First-principles data

With HISS+SOC, we obtain for ordered InP0.875Sb0.125 [P-4m2] (on the lattice of In8As7Sb) a calculated band gap of 0.87 eV.

With hybrid DFT (HSE06), we obtain for Sr4PbSe5 [I4/mmm] (on the lattice of Sr4PbS5) a calculated band gap of 1.57 eV.

With LAK, we obtain for HfMnPtRh [F-43m] a calculated band gap of 0.00 eV.

With hybrid DFT (HSE06), we obtain for NbAs [I41md] (-0.75% uniaxial strain along [110]) a calculated band gap of 0.00 eV. Measurements on unstrained NbAs (I41md) find a band gap of 0 eV (metallic, no gap).

Calculations on MnGa2SbO8 [Cmmm] (at 20 GPa) with hybrid DFT (HSE06) (remark: doubtful) yield a calculated band gap of 0.31 eV.

With DFT (LDA), we obtain for CaSiBr6 [R-3] a calculated band gap of 1.97 eV.

With DFT (r2SCAN), we obtain for LaAlTiO5 [C2/c] (+1.5% biaxial strain in the (001) plane) a calculated band gap of 3.87 eV.

With hybrid DFT (HSE06), we obtain for TiRhP [Pnma] (on the lattice of ZrRhP) a calculated band gap of 0.00 eV.

Calculations on Zr3CrSe6 [R-3] with N12 yield a calculated band gap of 0.00 eV.

With vdW-DF, we obtain for LaNiRuSn2 [P4/nmm] a calculated band gap of 0.00 eV.

With DFT (r2SCAN), we obtain for ZnN6 [C2] (-3% biaxial strain in the (001) plane) a calculated band gap of 3.59 eV.

With DFT-PBEsol, we obtain for MgY3Rh3Zn2 [Amm2] a calculated band gap of 0.00 eV.

Calculations on CaPb3Ge2O8 [C2] (-1% uniaxial strain along [010]) with DFT-PBEsol yield a calculated band gap of 2.90 eV.

With MS-B86bl, we obtain for Co4AgAl5 [P4/mmm] a calculated band gap of 0.00 eV.

With HSE06@PBE, we obtain for GaAl3B2N6 [P3m1] (at 2.5 GPa) a calculated band gap of 5.10 eV.

Calculations on HgGeBi2 [I-42d] (+1.6% uniaxial strain along [110]) with DFT-PBEsol yield a calculated band gap of 0.00 eV.

With PBEsol+DMFT, we obtain for MgVF6 [P4/mmm] (P4/mmm order with 67% unlike pairs) a calculated band gap of 1.39 eV.

Calculations on YSH [P-6m2] with DFT-PBEsol yield a calculated band gap of 1.45 eV.

With hybrid DFT (HSE06), we obtain for AgLiWO4 [I-4] a calculated band gap of 4.29 eV.

Calculations on AlGaS2Te [Pmm2] with hybrid DFT (HSE06) yield a calculated band gap of 3.20 eV.

With AK13, we obtain for Al2CsAgO4 [P-6m2] a calculated band gap of 0.00 eV.

Calculations on wurtzite cadmium(II) oxide (-2% uniaxial strain along [11-20]) with hybrid DFT (HSE06) yield a calculated band gap of 1.09 eV. In experiments on unstrained CdO (phase not stated), the band gap is 0.84 eV (100 K, indirect, thermoreflectance).

Calculations on InGa7Te2Se6 [P3m1] with r2SCAN+D3(BJ) yield a calculated band gap of 0.37 eV.

Calculations on CoAu2AgIn2 [R3m] (on the lattice of PdAu2AgIn2) with DFT-PBEsol yield a calculated band gap of 0.00 eV.

With HSE06+D3(BJ), we obtain for SnPt2SSe5 [P3m1] (+3% biaxial strain in the (0001) plane) a calculated band gap of 0.00 eV.

With hybrid DFT (HSE06), we obtain for Y2SeH4 [R-3m] a calculated band gap of 1.90 eV.

Calculations on CuInSe2 [C2/m] with hybrid DFT (HSE06) yield a calculated band gap of 0.00 eV. In the lab, CuInSe2 (phase not stated) shows a band gap of 1.04 eV (bulk).

Calculations on Y4Si2SeS [R3m] with DFT (r2SCAN) yield a calculated band gap of 0.00 eV.

Calculations on In2NAs [R3m] with DFT (LDA) yield a calculated band gap of 0.00 eV.

With LDA (VWN), we obtain for Fe2CoNi [P4/mmm] a calculated band gap of 0.00 eV.

With DFT-PBEsol, we obtain for MgHg2Zn2Te5 [C222_1] a calculated band gap of 0.38 eV.

Calculations on Te2SeSO8 [Cm] (-2.4% uniaxial strain along [100], other dimensions held) with DD-r2SCANH yield a calculated band gap of 5.01 eV.